{"formula": "AgNb2Se4", "sg": "P3m1", "xc": "vdW-DF-cx", "V/N [Å³/atom]": 20.8}
{"formula": "Rb2O", "sg": "R-3m", "experiment": "Rb2O (Fm-3m): volume 25.52 Å³/atom (diffraction)", "xc": "vdW-DF3-opt2", "V/N [Å³/atom]": 28.1}
{"formula": "tetragonal ZrTiO4 (zirconium titanate)", "sg": "I-4m2", "xc": "r2SCAN", "V/N [Å³/atom]": 12.9}
{"formula": "monoclinic AcTaO4", "sg": "C2/c", "xc": "r2SCAN", "V/N [Å³/atom]": 14.8}
{"formula": "monoclinic Li4CoFe3O8", "sg": "C2/m", "xc": "r²SCAN+U", "V/N [Å³/atom]": 9.1}
{"formula": "orthorhombic YCrS3", "sg": "Pnma", "xc": "r2SCAN", "V/N [Å³/atom]": 19.1}
{"formula": "tetragonal Fe5N", "sg": "I4/m", "xc": "r2SCAN", "V/N [Å³/atom]": 10.9}
{"formula": "trigonal NaMgFeF6", "sg": "P-31c", "xc": "r²SCAN+U", "V/N [Å³/atom]": 11.5}
{"formula": "triclinic Ag2CoF7", "sg": "P-1", "xc": "r²SCAN+U", "V/N [Å³/atom]": 17.8}
{"formula": "trigonal ZrPd2", "sg": "P3112", "case": "spin-restricted", "xc": "PBE", "V/N [Å³/atom]": 17.3}
{"formula": "orthorhombic CrReB", "sg": "Cmc21", "xc": "r2SCAN", "V/N [Å³/atom]": 10.4}
{"formula": "hexagonal Mn2FeSe3", "sg": "P63/mcm", "xc": "r²SCAN+rVV10", "V/N [Å³/atom]": 18.9}
{"formula": "LiHfTiO4", "sg": "Imma", "xc": "r2SCAN", "V/N [Å³/atom]": 11.9}
{"formula": "monoclinic CuFeO(PO4)", "sg": "C2/c", "experiment": "CuFeO(PO4) (Pnma): volume 10.77 Å³/atom (diffraction)", "xc": "PBEsol", "V/N [Å³/atom]": 10.9}
{"formula": "rhombohedral LiEu4MgN2", "sg": "R-3m", "xc": "r2SCAN", "V/N [Å³/atom]": 25.0}
{"formula": "monazite-type calcium sulfate", "experiment": "CaSO4 (Cmcm): volume 12.73 Å³/atom (diffraction)", "xc": "r2SCAN", "V/N [Å³/atom]": 11.9}
{"formula": "tetragonal Zr4NiBi2", "sg": "I4/mcm", "xc": "PBE", "V/N [Å³/atom]": 23.2}
{"formula": "triclinic Mn2V4O13", "sg": "P-1", "xc": "r²SCAN+U", "V/N [Å³/atom]": 14.4}
{"formula": "Rb2AgVSe4", "sg": "I-42m", "experiment": "Rb2AgVSe4 (Fddd): volume 30.71 Å³/atom (diffraction)", "xc": "r²SCAN+rVV10", "V/N [Å³/atom]": 27.7}
{"formula": "monoclinic Re3S2Br2Cl3", "sg": "C2/m", "xc": "PBE", "V/N [Å³/atom]": 40.3}
{"formula": "Ta4B3C", "sg": "Cmcm", "xc": "PBE", "V/N [Å³/atom]": 11.4}
{"formula": "NiVO(PO4)", "sg": "C2/c", "xc": "r2SCAN", "V/N [Å³/atom]": 10.8}
{"formula": "orthorhombic ZrTi2CuN", "sg": "Cmcm", "xc": "r2SCAN", "V/N [Å³/atom]": 14.2}
{"formula": "LiBH4", "sg": "Cmc21", "xc": "PBE", "V/N [Å³/atom]": 8.8}